Calculated properties

BAl3P2As2 in Cmm2 was studied in GFN1-xTB (tight binding), where its elastic Debye temperature equals 430.5 K.

In5AlP3Sb3 in Amm2 was studied in MACE-MPA-0 (machine-learned potential) (remark: without LO-TO splitting), where its highest zone-center phonon equals 276 cm-1.

Within HSE06, NaGaPH in P63mc is found to have a calculated smallest direct gap of 3.229 eV and a median energy of the optical transitions of 5.603 eV.

TiReS3Se in R3m was studied in HSE06+D3(BJ), where its magnetic moment equals 0.13 μB/atom.

Within r²SCAN+D3(BJ), CH3Cl in Cmc2_1 (remark: doubtful) is found to have a hole mass (harmonic mean over directions) of 1.974 m_e.

CdTiVO4 in Cm (at the lattice parameters of MnTiVO4) was studied in r²SCAN, where its magnetic moment equals 0.43 μB/atom.

Sc2MnCuCd4 in Amm2 was studied in r²SCAN, where its magnetic moment equals 0.41 μB/atom.

Li2MgCoN2 in R3m was studied in PBEsol+SOC (remark: not the ground state), where its density of states within about 0.2 eV of the Fermi level equals 0.410 states/eV per atom, its largest spin moment on one atom equals 1.666 μB and its largest orbital moment on one atom, in size equals 0.051 μB.

LiBaSrO6At in F-43m was studied in HSE06 (remark: doubtful), where its hole mass (harmonic mean over directions) equals 1.344 m_e.

Within PBEsol+SOC, Ir2NiSn in P4/mmm (at the lattice parameters of Co2NiSn) is found to have a magnetic moment of 0.00 μB/atom.

Nb3CrN4 in R-3m (at the lattice parameters of Hf3CrN4) was studied in SCAN+rVV10, where its spin polarisation near the Fermi level equals 3.99 %.

Within MS2, SrTlO6I in P312 (remark: doubtful: it includes the strain energy of another functional's geometry) is found to have a formation energy of -1.05 eV/atom.

Within rVV10, 1T-PdSe2 in P-3m1 is found to have a calculated band gap of 0.00 eV. Experiment gives PdSe2 (Pbca) a band gap of 0.4 eV (thermal gap).

Within MACE-MPA-0 (machine-learned potential), Ga2CO in R-3m is found to have an elastic constant C11 of 185.3 GPa, an elastic constant C12 of 188.4 GPa, an elastic constant C13 of 90.95 GPa, an elastic constant C33 of 275.0 GPa and an elastic constant C44 of 8.62 GPa.

Within PBEsol, CsNiRhCl6 in P-31m (sheared by +1.5% between the [11-20] and [1-100] axes) is found to have a magnetic moment of 0.19 μB/atom.

As2SSe2 in C2/m was studied in HSE06+D3(BJ) (remark: doubtful), where its onset of strong absorption (10 per μm) equals 1.551 eV.

Within r²SCAN, NbWFe2Co8 in P-4m2 (remark: doubtful) is found to have a formation energy of 0.03 eV/atom.

Within r²SCAN+rVV10+SOC, BePb4S3Se2 in I4/mmm (remark: doubtful: it includes the strain energy of another functional's geometry) is found to have a formation energy of -0.51 eV/atom.

Within PBEsol, Zn6SSeTe4 in Cm is found to have a lattice constant a of 15.90 Å, a lattice constant b of 4.239 Å, a lattice constant c of 9.652 Å, a density of 5.379 g/cm³, a mean distance to the nearest neighbour of 2.483 Å and a β of the conventional cell of 105.8 °.

Within MACE-MPA-0 (machine-learned potential), Zr2Nb3CrN6 in P3m1 is found to have a lowest optical phonon at the zone centre (negative if imaginary) of 75.74 cm⁻¹.

SrCu4P3 in P4/mmm was studied in BLYP, where its density of states within about 0.2 eV of the Fermi level equals 0.315 states/eV per atom.

MgHF in Pmn2_1 was studied in LAK, where its electron effective mass equals 0.71 m_e.

TiSi in Cmmm (+0.5% uniaxial strain along [001]) was studied in HSE06, where its density of states within about 0.2 eV of the Fermi level equals 0.396 states/eV per atom, its mean Fermi velocity equals 5.443 10⁵ m/s, its energy relative to the unstrained cell equals 0.224 meV/atom and its uniaxial stress, positive in tension equals 0.614 GPa.

Ca2HfBiO6 in C2/m was studied in LDA, where its density of states within about 0.2 eV of the Fermi level equals 0.295 states/eV per atom.

Within rev-vdW-DF2, SiNH6F in R3m (at 0.5 gigapascals) is found to have a median energy of the optical transitions of 9.867 eV.

Within r²SCAN, MgAu2Zn6 in C2/m is found to have a lattice constant a of 8.156 Å, a lattice constant b of 4.327 Å, a lattice constant c of 8.367 Å, a density of 9.339 g/cm³, a mean distance to the nearest neighbour of 2.625 Å and a β of the conventional cell of 102.5 °.

Within SevenNet-l3i5 (machine-learned potential), Cu6AlSn in P-6m2 is found to have a formation energy of -0.08 eV/atom.

A freestanding sheet of SnGeS3 was studied in HSE06@PBE, where its calculated band gap equals 2.86 eV.

Within PBEsol, BaCa3O4 in Pm-3m (at the lattice parameters of SrCa3O4) is found to have a shear modulus (Hill average) of 70.00 GPa, a Young's modulus (Hill average) of 181.4 GPa, an elastic constant C12 of 76.84 GPa, an elastic constant C44 of 52.29 GPa and a transverse speed of sound in a polycrystal of 3.894 km/s.

SrMn2Te3 in P-3m1 was studied in optB88-vdW (remark: not the ground state), where its volume equals 28.9 Å³/atom.

Within HSE06+D3(BJ), Bi2Se2Te in Pm is found to have a calculated smallest direct gap of 0.621 eV. Measurements on Bi2Se2Te (alloy, R-3m) find a band gap of 0.25 eV (ARPES at 10-80 K).

Within PBEsol+DMFT, TiAu2 in I4/mmm (-1.5% biaxial strain in the (110) plane) is found to have a calculated band gap of 0.00 eV.